compound & symmetry & case & theory & calculated minimum direct band gap [eV] & observed \\
\hline
ordered Sn$_{0.25}$Si$_{0.75}$C & P3m1 & - & HSE06@PBE & 3.592 & - \\
ordered PbS$_{0.8}$Se$_{0.2}$(010) surface & Immm & film thickness 5.9 Å & revTPSS & 1.526 & - \\
MgZnO2 & P4/mmm & (110) surface, 12.6 Å film & PBEsol & 2.761 & MgZnO2 (alloy, P63mc): band gap 4.5 eV (film) \\
ilmenite-type LiNbO$_{3}$(10$\bar{1}$1) surface & R$\bar{3}$ & film thickness 17.3 Å & rev-vdW-DF2 & 3.688 & bulk LiNbO3 (R3c): smallest direct gap 4.0 eV (single crystal, 298 K, direct transition) \\
corundum-type Ga$_{2}$O$_{3}$ & - & - & AM05 & 2.921 & smallest direct gap 5.3 eV (α (corundum)) \\
β-quartz-type BeF$_{2}$(10$\bar{1}$1) surface & - & film thickness 10.0 Å & PBEsol & 6.145 & - \\
high-temperature clinoenstatite (MgSiO$_{3}$) & C2/c & (001)-oriented surface, film thickness 7.4 Å & r2SCAN+rVV10 & 3.949 & bulk MgSiO3 (enstatite, Pbca): band gap 8.8 eV (300 K, normal-incidence specular reflectance) \\
Mg$_{5}$ZnO$_{6}$(010) surface & Cmmm & film thickness 19.0 Å & PBE+D3(BJ) & 3.594 & - \\
GaAl2PAs2 & P3m1 & - & PBE0@PBE & 2.897 & - \\
beta-Si$_{3}$N$_{4}$ & P6$_{3}$/m & - & RPBE & 4.465 & Si3N4 (c (cubic), Fd-3m): band gap 4.8 eV \\
Li$_{2}$LuBiS$_{4}$(010) surface & C2/m & film thickness 9.6 Å & HSE06@PBE & 2.132 & - \\
Mg$_{2}$Cd$_{2}$HgTeSe$_{4}$(100) surface & C2 & film thickness 4.8 Å & optB88-vdW & 1.397 & - \\
InAlO3 & Cc & - & HSE06@PBE & 3.960 & - \\
β-GaS & P6$_{3}$/mmc & - & PBE & 1.572 & smallest direct gap 3.05 eV (hexagonal) \\
wurtzite LiCl(10$\bar{1}$0) surface & - & film thickness 6.8 Å & PBE+D3(BJ) & 5.905 & bulk LiCl (Fm-3m): band gap 9.4 eV \\
GeSiO4 & Cmmm & - & HSEsol & 4.519 & - \\
orthorhombic GeS & Pnma & sheet, 4 layers & HSE06@PBE & 1.937 & bulk GeS (Pnma): smallest direct gap 1.7 eV (single crystal, 20 K, photoreflectance) \\
ordered As$_{2}$S$_{1.5}$Se$_{1.5}$ & Cm & - & LDA & 0.793 & - \\
SbBr$_{3}$ & C2/m & two-dimensional structure, 1 monolayer & PBE+D3 & 2.658 & - \\
LiC(100) surface & Immm & film thickness 9.1 Å & LAK & 3.927 & - \\
rock-salt CaTe & Fm-3m & (110) surface, 20.0 Å film & revPBE & 1.360 & - \\
BaNa$_{2}$S$_{2}$(11$\bar{2}$0) surface & P$\bar{3}$m1 & film thickness 9.1 Å & HSE06@PBE & 3.388 & - \\
GeS$_{2}$ & P4$_{2}$/nmc & two-dimensional structure, 4 monolayers & PBE+D2 & 1.363 & - \\
ordered Mg$_{0.5}$Zn$_{0.5}$Se & - & film, in (11$\bar{2}$0) orientation,, film thickness ~8 Å & HSE06@PBE & 3.383 & - \\
wurtzite ZnO & P63mc & (10-10) surface, 8.4 Å film & LDA & 1.038 & bulk ZnO (wurtzite, P63mc): band gap 3.35 eV (300 K, direct) \\
ordered W$_{0.5}$Mo$_{0.5}$Se$_{2}$ & C2/m & two-dimensional structure, 3 monolayers & LDA & 1.324 & bulk W0.5Mo0.5Se2 (alloy, P63/mmc): smallest direct gap 1.6 eV (80 K, reflectance) \\
WSSe & R3m & - & LDA & 1.779 & WSSe (alloy, P63/mmc): optical gap 1.77 eV (1 layer, micro-photoluminescence peak) \\
ZnSnO$_{3}$(001) surface & C2/m & film thickness 11.8 Å & HSE06@PBE & 3.259 & bulk ZnSnO3 (R-3): band gap 3.7 eV (powder, optical absorption) \\
CsInTe$_{3}$ & P2$_{1}$/c & - & rSCAN & 1.403 & - \\
MgGeN$_{2}$ & R$\bar{3}$m & - & HSE06@PBE & 4.098 & MgGeN2 (Pna21): band gap 4.28 eV (film, optical transmittance) \\
WSTe & P6$_{3}$mc & - & r2SCAN+rVV10 & 1.624 & - \\
Mg2ZnO3 & Immm & (001) surface, 18.1 Å film & HSE06 & 2.890 & - \\